orthorhombic PtSi (Pnma): theory against experiment

Thermal expansion at 300 K: calculated: DFT (PBEsol) 8.546 10⁻⁶/K | lab: 14 10⁻⁶/K (298 K)
Band gap: calculated: hybrid DFT (HSE06) 0.00 eV; r2SCAN+SOC 0.00 eV; DFT (PBE) 0.00 eV; RPBE 0.00 eV; MS2 0.00 eV; AM05 0.00 eV; vdW-DF-cx 0.00 eV; DFT (LDA) 0.00 eV; mTASK 0.00 eV; DFT (r2SCAN) 0.00 eV; r2SCAN-L 0.00 eV; SCAN 0.00 eV; DFT (PBEsol) 0.00 eV; HSEsol 0.00 eV | lab: 0 eV (B31, a metal, no gap)
Density: calculated: DFT (LDA) 12.55 g/cm³; revTPSS 12.52 g/cm³; DFT (r2SCAN) 12.29 g/cm³; DFT (PBE) 12.05 g/cm³; DFT (PBEsol) 12.44 g/cm³; r2SCAN+rVV10 12.39 g/cm³ | lab: 12.4 g/cm³ (300 K); 12.394 g/cm³ (MnP type, X-ray density); 12.47 g/cm³ (orthorhombic)
Formation energy: calculated: MS2 -0.556 eV/atom; r2SCAN+rVV10, corrected for spin-orbit coupling -0.66 eV/atom; r2SCAN+rVV10+SOC -0.657 eV/atom; r2SCANh -0.754 eV/atom; r2SCAN+rVV10 -0.685 eV/atom; PW91 -0.63 eV/atom; DFT (LDA) -0.741 eV/atom; PET-OMat-S (machine-learned potential) -0.667 eV/atom; DFT (PBEsol) -0.735 eV/atom; DFT (r2SCAN) -0.69 eV/atom; r2SCAN+D4 -0.704 eV/atom; hybrid DFT (HSE06) -0.801 eV/atom; MACE-MPA-0 (machine-learned potential) -0.691 eV/atom; BEEF-vdW, with its ensemble's spread -0.592 eV/atom | lab: -120 kJ/mol, or -0.62 eV/atom (formation enthalpy, 298.15 K)
Volume: calculated: rVV10 15.91 Å³/atom; DFT (LDA) 14.74 Å³/atom; MS2 14.83 Å³/atom; r2SCAN-L 15.36 Å³/atom; hybrid DFT (HSE06) 14.92 Å³/atom; DFT (PBEsol) 14.89 Å³/atom; DFT (r2SCAN) 15.08 Å³/atom; vdW-DF-C09 15.17 Å³/atom; LAK 15.44 Å³/atom; PBE0 14.93 Å³/atom; optB88-vdW 15.58 Å³/atom; DFT (PBE) 15.37 Å³/atom; vdW-DF-cx 15.04 Å³/atom; PET-OMAD-S (machine-learned potential) 14.87 Å³/atom | lab: 14.79 Å³/atom (diffraction); 14.95 Å³/atom (diffraction)